Calculated properties

RuRh3Al4 (Pmmm) by optB88-vdW => volume 13.7 Å³ per atom
ordered Cd₀.₈Hg₀.₂Se (R3m, no. 160), at 4 gigapascals by HSE06 => lattice constant a 4.254 angstrom, length of lattice vector c 52.03 angstrom, mass per unit volume 6.385 g/cm3, mean NN distance 2.602 angstrom, shortest Cd–neighbor distance in the first coordination shell 2.600 angstrom, longest Cd bond length in the first coordination shell 2.604 angstrom
BI₃ (P6₃/m, no. 176), at 2 gigapascals by PET-OMat-S+D3(BJ) (machine-learned potential) => volume 32.3 Å³ per atom; vs measured: BI3 (P63/m) at ambient pressure: volume = 38.96 Å³/atom (diffraction)
Fe2Al3Ga (C2), +0.5% biaxial strain in the (001) plane by r2SCAN => volume 12.7 Å³ per atom
RbAlF₄ (P4/mmm, no. 123) by BEEF-vdW => volume 15.1 Å³ per atom; vs measured: volume = 14.07 Å³/atom (diffraction)
PdNiGa (P4/nmm, no. 129) by r2SCAN => volume 13.4 Å³ per atom
SrGa₂O₄ (P2₁, no. 4) by PBEsol (remark: doubtful) => hole effective mass (harmonic mean over directions) 1.629 m₀
Ca₃MgCu₂ (P4/mmm, no. 123), -1% (100) biaxial strain by PET-OMat-S (machine-learned potential) => strain energy 0.774 meV per atom, mean in-plane stress (negative in compression) -0.494 GPa
MnRh2Al3 (P4/mmm), +2% biaxial strain in the (110) plane by PBEsol => density of states N(E) averaged over approximately E_F ± 0.2 eV 0.469 states/eV per atom, spin polarisation in the vicinity of the Fermi level -39.07 %, largest on-site spin moment 1.892 μB, strain energy 9.901 meV per atom, mean in-plane stress (negative in compression) 5.952 GPa
SnPb₃Ge₄ (P3m1, no. 156) by PBEsol => min. optical phonon freq. at Γ (imag. as negative) 13.20 cm^-1
Al₃As₂Sb (P3m1, no. 156) by r2SCAN => enthalpy of formation -0.47 eV/atom
Ga₃BN₂As₂ (Cm, no. 8) by PET-MAD-S 1.6 (machine-learned potential) => bulk modulus 116 GPa
KBiSSe (R3m, no. 160) by optB86b-vdW => volume 28.6 Å³ per atom
AuSn₂ (Pnnm, no. 58) by r2SCAN => longest Au bond length in the first coordination shell 2.769 angstrom
Pd₉AlIn₂ (Immm, no. 71), +2.4% (001) biaxial strain by PET-MAD-S 1.6 (machine-learned potential) => strain energy 8.661 meV per atom, mean in-plane stress (negative in compression) 3.449 GPa
Cs₂TeS₂ (Cmc2₁, no. 36) by HSE06 => hole effective mass (harmonic mean over directions) 3.810 m₀
Cs₂SrF₄ (I4/mmm, no. 139), +1% (001) biaxial strain by r2SCAN => strain energy 1.067 meV per atom, mean in-plane stress (negative in compression) 0.697 GPa
Pt₇Ni₂ (P-31m, no. 162), +0.8% (11-20) biaxial strain by r2SCAN => net magnetization 0.45 Bohr magnetons per atom
RhAuCu4 (F-43m) by optB86b-vdW => density of states N(E) averaged over approximately E_F ± 0.2 eV 0.420 states/eV per atom
Cu₂CdSiSe₄ (Pmn2₁, no. 31), -1% [100] uniaxial strain by DD-PBE0 => calculated min. direct gap 1.333 eV
RuIr₂CuAl₄ (P4mm, no. 99) by PET-OMat-S (machine-learned potential) => G_Hill 93.57 GPa, isotropic Young's modulus in the Voigt–Reuss–Hill (VRH) scheme 240.6 GPa, elastic tensor component C11 291.7 GPa, elastic tensor component C12 129.9 GPa, elastic tensor component C13 144.4 GPa, elastic tensor component C33 263.3 GPa
Hf₂Mn₃Fe (R-3m, no. 166), under uniaxial strain of +2% in the [0001] direction, other dimensions fixed by vdW-DF-cx => density of states N(E) averaged over approximately E_F ± 0.2 eV 0.985 states/eV per atom, spin polarisation in the vicinity of the Fermi level 0.19 %, largest on-site spin moment 1.463 μB
TiWAl (Cmcm, no. 63) by r²SCAN+SOC => density of states N(E) averaged over approximately E_F ± 0.2 eV 0.640 states/eV per atom
Zr₂CS MAX phase, -3% (10-10) biaxial strain by mBEEF => density of states N(E) averaged over approximately E_F ± 0.2 eV 0.178 states/eV per atom